Computed values

| Crystal | Symmetry | Functional | Average volume per atom [A^3/atom] | experimental value |
|---|---|---|---|---|
| alpha-BiFeO3 | - | r2SCAN | 12.4 | volume = 12.40 Å³/atom (10 K, diffraction) |
| TiVSi4 | Amm2 | r2SCAN | 13.5 | - |
| SnIr2O6 | Pmn2_1, orthorhombic | r²SCAN+rVV10 | 11.0 | - |
| Ba5NiO2 | I4/mmm | r2SCAN | 39.5 | - |
| FeGa | P4/mmm, tetragonal | r2SCAN | 12.9 | FeGa (R-3m): volume = 13.33 Å³/atom (diffraction) |
| CSb3 | P-3m1, trigonal | r²SCAN+rVV10 | 26.5 | - |
| Ba2Au(PO4)2 | C2/m, monoclinic | r2SCAN | 16.7 | - |
| Cu2Ga5O2N | Cmm2, orthorhombic | r2SCAN | 13.3 | - |
| AuSnF3 | P3 | r²SCAN+rVV10 | 16.2 | - |
| Li3MnO4 | P-43m, cubic | r²SCAN+U | 10.3 | - |
| Cr2Co3H6 | C2/m, monoclinic | r2SCAN | 6.8 | - |
| CrNiAg2 | P4mm, tetragonal | r2SCAN | 14.7 | - |
| Sc2B | P-6m2, hexagonal | r2SCAN | 17.2 | - |
| hexagonal LiZnSb | P6_3mc, hexagonal | r²SCAN+rVV10 | 19.9 | - |
| RbBaNbO4 | Pnma, orthorhombic | r2SCAN | 19.3 | - |
| Co3Se4 | Cmmm | r2SCAN | 18.4 | Co3Se4 (C2/m): volume = 16.40 Å³/atom (diffraction) |
| Y2TaPdS6 | P2_1/c, monoclinic | r²SCAN+rVV10 | 19.7 | - |
| Cu2MnHfS4 | C2/c, monoclinic | r²SCAN+rVV10 | 17.9 | - |
| Sn3O5Te | P-1, triclinic | r²SCAN+rVV10 | 15.9 | - |
| Ta4B3 | Cmcm | r2SCAN | 12.4 | - |
| HfTi2C3 | Immm, orthorhombic | r2SCAN | 11.0 | - |
| KCaGd2Y3O5Cl6 | Cm, monoclinic | r2SCAN | 23.2 | - |
| Cr3OsO6F2 | P2 | r²SCAN+rVV10 | 10.1 | - |
| Li7O2 | P-3m1 | r2SCAN | 14.2 | - |